Computed values

Pt2PdLi2O7 (space group C2/m, monoclinic) was studied in r²SCAN, where its V/N equals 11 Å³/atom.
Within GGA-PBE, CuPrOSe (space group P4/nmm, tetragonal) is found to have a density of 6.85 g/cm3.
SnHg2F6 (space group R-3, rhombohedral) was studied in HSE, where its magnetic moment equals 0.0 μB per atom.
IrMn3C (space group Pm-3m, cubic) was studied in r²SCAN, where its magnetic moment equals 0.0 μB per atom.
BaHfP2 (space group R-3m) was studied in r²SCAN, where its V/N equals 25 Å³/atom.
Within r²SCAN, Cd2Li (space group Cmcm, orthorhombic) is found to have a ΔE_f of -0.2 eV per atom.
Mg3BN3 (space group P-6m2, hexagonal) was studied in r²SCAN, where its ΔE_f equals -1.0 eV per atom.
Within GGA-PBE, Mo2SiS (space group P-6m2, hexagonal) is found to have a V/N of 15 Å³/atom.
Na3VO4 (space group I-43m) was studied in HSE, where its calculated energy gap equals 5.2 eV.
Within r²SCAN, ScPaF8 (space group P4/mcc) is found to have a magnetic moment of 0.0 μB per atom.
Within r2SCAN+U, CrMnCoO4 (space group C2/c, monoclinic) is found to have a calculated direct band gap of 1.04 eV.
LaF (space group Fm-3m, cubic) was studied in GGA-PBE, where its magnetic moment equals 0.0 μB per atom.
Y3CrO6 (space group R-3) was studied in r2SCAN+U (remark: the magnetic order is undecided), where its magnetic moment equals 0.3 μB per atom.
Within GGA-PBE, CrTi2Te4 (space group C2/m) is found to have a V/N of 24 Å³/atom.
Within r²SCAN, Cu4KSe3 (space group P4/mmm, tetragonal) is found to have a magnetic moment of 0.0 μB per atom.
KBF4 (space group P-3m1) was studied in r2SCAN+rVV10, where its V/N equals 16 Å³/atom. Experiment gives KBF4 (Pnma) a volume of 13.97 Å³/atom (diffraction).